At the HSE06@PBE level, the cadmium zinc sulfide CdZnS2 (P3m1) shows a calculated energy band gap of 2.45 eV.
At the rVV10 level, WSnS4 (P-6m2) shows a ΔHf of -0.45 eV/atom.
At the GGA-PBEsol level, the magnesium cadmium zinc oxide MgCdZn2O4 (Amm2) shows an a of 3.319 angstrom, a b-axis lattice constant of 7.854 angstrom, a c of 8.264 angstrom, a mass density of 5.110 g/cc, a mean nearest-neighbour (NN) spacing of 1.989 angstrom and a shortest Mg–X distance (X in the first shell) of 1.978 angstrom.
According to GGA-PBE, CoNiSi2 (Pmm2) has a distance from Ni to its farthest first-shell neighbor of 2.382 angstrom.
At the GFN1-xTB (tight binding) level, GaIn4P4As (R3m) shows a softest optical mode frequency at q = 0 (negative if unstable) of 24.82 cm⁻¹.
According to GGA-PBE, GaAs (gallium arsenide) has a νH of 0.234, a Vickers hardness HV from an empirical formula of 6.142 GPa, a longitudinal wave speed cL in a polycrystal of 4.802 km s⁻¹, a transverse sound velocity vt of the polycrystalline aggregate of 2.831 km s⁻¹ and a Debye temperature from elastic wave velocities of 325.3 K. In experiments on it, the Poisson's ratio is 0.29 (sphalerite), the Knoop hardness is 7.35 GPa (Knoop microindentation), the longitudinal speed of sound is 5.24 km/s, the transverse speed of sound is 3.35 km/s (300 K) and the Debye temperature is 344 K (0 K).
At the PET-MAD-S 1.6 (machine-learned potential) level, Si2GeSn (R3m) (uniaxial [1-100] strain of +2.4%) shows a cell volume per atom of 24.7 Å3/atom.
According to DFT-LDA, GeSi2O6 (C222) (uniaxial [001] strain of -1%) (remark: doubtful) has a hole effective mass mh* harmonically averaged over directions of 2.659 m₀.
At the DFT-LDA level, SiSn (Pmma) (remark: without LO-TO splitting) shows a maximum zone-center phonon frequency (no LO-TO splitting) of 409 cm⁻¹.
At the SevenNet-l3i5 (machine-learned potential) level, PbS2 (lead(IV) sulfide) (I4/mcm) (biaxially strained by -1% in the (100) plane) shows a strain energy of 0.827 meV atom⁻¹ and an average in-plane stress (tensile positive) of -0.559 GPa.
According to GGA-PBEsol, InGa2B2P5 (I-4m2) has an a of 3.578 angstrom, a c of 26.85 angstrom, a mass density of 4.163 g/cc, a mean nearest-neighbour (NN) spacing of 2.179 angstrom, a shortest P–X distance (X in the first shell) of 2.068 angstrom and a distance from P to its farthest first-shell neighbor of 2.311 angstrom.
According to GGA-PBEsol, the palladium cobalt silicide PdCo2Si6 (Immm) has an electronic density of states near the Fermi level (within about 0.2 eV) of 0.294 states/eV per atom.
According to SevenNet-l3i5 (machine-learned potential), Pb6SeTe5 (P-3m1) (uniaxial [11-20] strain of +1%) has a strain energy of 0.432 meV atom⁻¹ and a longitudinal stress in uniaxial tension (+) or compression (−) of 0.402 GPa.
At the GFN1-xTB (tight binding) level, the silver copper iodide AgCu5I6 (Pm) shows a calculated Eg^dir of 2.626 eV.
At the GGA-PBE level, the magnesium zinc oxide MgZnO2 (P3m1) (remark: doubtful: it includes the strain energy of another functional's geometry) shows a relative total energy (Pmm2 phase taken as zero) of -42.57 meV atom⁻¹.
At the GGA-PBE level, Mg2SnSiN4 (C2) (biaxially strained by +2.4% in the (001) plane) shows a calculated Eg^dir of 1.909 eV.
According to HSE06@PBE, SnGeTe2 (R-3m) (uniaxial [11-20] strain of +1%) has a calculated energy band gap of 0.35 eV.
According to r²SCAN, AgCuPdSn (Pm) has a cell volume per atom of 16.3 Å3/atom.
At the GW (G0W0 from PBE) level, Sb2S3 (C2/m) shows a calculated energy band gap of 1.18 eV. Experimentally, Sb2S3 (antimonite, Pnma) has a band gap of 1.7 eV.
According to Stillinger-Weber (force field), CdHgSTe (P3m1) (+1.6% biaxial strain in the (0001) plane, other dimensions held) has a strain energy of 5.486 meV atom⁻¹ and an average in-plane stress (tensile positive) of 1.858 GPa.
According to rVV10, intermetallic Co3Pd2Ni2 (R3m) has an electronic density of states near the Fermi level (within about 0.2 eV) of 1.321 states/eV per atom, a spin polarization ratio near the Fermi energy of -72.40 % and a maximum site-projected spin moment of 1.798 μ_B.
At the PBE+D3(BJ) level, the zirconium rhenium sulfide ZrReS4 (P-6m2) (in the MoReS4 lattice) shows a mean nearest-neighbour (NN) spacing of 2.443 angstrom and an avg. NN distance at the Zr site (6 neighbors) of 2.492 angstrom.
According to PBE+D3(BJ), P2Se3 (diphosphorus triselenide) (P2_1/c) (remark: without LO-TO splitting) has a maximum zone-center phonon frequency (no LO-TO splitting) of 383 cm⁻¹.
At the GGA-PBEsol level, SnSiO4 (Cmmm) (+0.5% biaxial strain in the (001) plane) shows a distance from Si to its farthest first-shell neighbor of 1.865 angstrom and a relative change in the (001) interplanar spacing of -0.330 %.